First-principles data

(100) scandium monoxide surface [Fm-3m]
functional: r2SCAN
surface energy γ: 1.08 J m⁻²

SrPr4Sn15 [P4/mmm]
functional: r2SCAN
compression modulus: 57 GPa

YBi15Nb16O64 [P1]
functional: HSE06
calculated band gap including spin-orbit coupling: 3.70 eV

Pd16B3 [C2/c]
functional: LDA
volume: 13.2 Å^3/atom

Tb2ZrAl9 [P4/mmm]
functional: r2SCAN, from the Fermi surface
directionally averaged Drude plasma energy: 5.26 eV

(21-30) LiIrGa surface [P63/mmc]
functional: r2SCAN
surface energy γ: 1.27 J m⁻²

Ga3AsTe2Se [Cm]
functional: r2SCAN
electronic contribution to the dielectric constant from r2SCAN: 9.51

Li3Ca2SbO6 [C2/m]
functional: a hybrid's calculation of manganese's light (HSE06 ΔSCF on r2SCAN+U's structure, scaled to measurement)
Mn²⁺ emission energy: 1.642 eV

hawleyite (cadmium sulfide)
functional: an optimally tuned hybrid (PBE-based, with a spin-orbit correction)
calculated lowest direct band gap minus fundamental band gap from the optimally tuned hybrid: 0.00 eV

(11-1) Cd2AsCl2 surface [P21/c]
functional: band alignment (HSE06, as a correction to r2SCAN+rVV10)
remark: about 0.6 eV less on a face of like energy
VBM offset below the O₂/H₂O redox level at pH 7 (HSE06): 0.55 eV

Ba12NiRu3O28 [P1]
functional: r2SCAN
remark: the magnetic order is undecided
maximum local moment m_max: 0.63 μ_B
magnetisation μ_0M: 0.07 T
energetic preference for ferromagnetism over the lowest-lying alternative ordering: 1 meV per magnetic atom

Ba12Pd5Cu [C2/m]
functional: r2SCAN+rVV10
elastic shear modulus: 6 GPa
elastic modulus: 15 GPa